Computed values

magnesium germanium nitride (P3m1), +1.6% biaxial strain in the (0001) plane, other dimensions held; DFT-PBE (remark: doubtful: the gap is so narrow that the bands may be crossed or inverted); theoretical bandgap 0.07 eV [measured: MgGeN2 (Pna21): band gap = 4.28 eV (film, optical transmittance)]
ScAlN2 (P3m1), +3.6% uniaxial strain along [11-20], other dimensions held; GW (G0W0@PBE); theoretical bandgap 3.85 eV
PbSnO3 (P4mm); GW (G0W0@PBE); theoretical bandgap 2.49 eV [measured: PbSnO3 (Fd-3m): band gap = 2.8 eV (powder, UV-vis diffuse reflectance)]
hexagonal lanthanum trichloride, at 2 GPa; PBE0@PBE; theoretical bandgap 7.49 eV [measured: LaCl3 (P63/m) at ambient pressure: band gap = 7.0 eV]
β-indium(II) selenide (P6_3/mmc); DFT-HSE06; theoretical bandgap 0.98 eV [measured: band gap = 1.34 eV (as the energy of the lowest free exciton, at 17 K, by optical absorption, on a single crystal)]
HgPbSSe (P3m1); GW (G0W0@LDA); theoretical bandgap 0.58 eV
InGaN2 (P3m1), +1% biaxial strain in the (10-10) plane; GW (G0W0@PBE); theoretical bandgap 0.39 eV [measured: In0.5Ga0.5N (alloy, wurtzite, P63mc): band gap = 1.75 eV (film, 295 K, optical absorption)]
lanthanum scandium oxide (P3m1); GW (G0W0@PBE); theoretical bandgap 5.35 eV [measured: LaScO3 (Pnma): band gap = 6.0 eV (onset of optical conductivity)]
NaLaZr2O6 (Imm2), +5.4% shear strain between [010] and [001]; DFT-HSE06; theoretical bandgap 5.15 eV
AlNbAs2Br2, sheet; HSE06@PBE; theoretical bandgap 1.09 eV
Au4NBr (P-43m); DFT-HSE06; theoretical bandgap 1.85 eV
NbMoCSi (Pmm2); DFT-PBE; theoretical bandgap 0.00 eV
RuNiSi2 (Pmn2_1); r2SCAN+rVV10 (remark: doubtful: so small a gap may close between the k-points); theoretical bandgap 0.05 eV
H4NF (P6_3mc), +1% biaxial strain in the (0001) plane; DFT (LDA); theoretical bandgap 6.01 eV
B2 CoGa, +1% biaxial strain in the (110) plane; WC; theoretical bandgap 0.00 eV
AlGaN2 (P3m1); PBE0@PBE; theoretical bandgap 4.64 eV
AgAu2Pt (F-43m), on the lattice of AgAu2In; DFT-PBE; theoretical bandgap 0.00 eV
ScPb2NbO6 (Pmm2), +3% shear strain between [010] and [001]; DFT-PBEsol (remark: doubtful: the cells may differ in a second way, such as a distortion that only some of them made, so their differences needn't come from the stated change); theoretical bandgap 2.37 eV [measured: unstrained ScPb2NbO6 (alloy, Pm-3m): band gap = 3.2 eV (optical absorption edge)]
α-gallium sesquioxide (R-3c), -1.6% biaxial strain in the (0001) plane; HSE06@PBE; theoretical bandgap 4.65 eV [measured: unstrained Ga2O3 (α, corundum, R-3c): band gap = 5.1 eV]
HfZrS4 (Cmmm), at 4 GPa; SCAN; theoretical bandgap 0.43 eV
B2NP (P-6m2); rev-vdW-DF2; theoretical bandgap 0.00 eV
dilithium oxide (Pn-3m); HSE03; theoretical bandgap 4.12 eV [measured: Li2O (Fm-3m): band gap = 8.0 eV (single crystal)]
Al2NCl, two-dimensional structure, +3% biaxial strain in its plane; HSE06+D3(BJ); theoretical bandgap 3.49 eV
Ni2CuSn (Amm2), at 6 GPa; DFT-PBE; theoretical bandgap 0.00 eV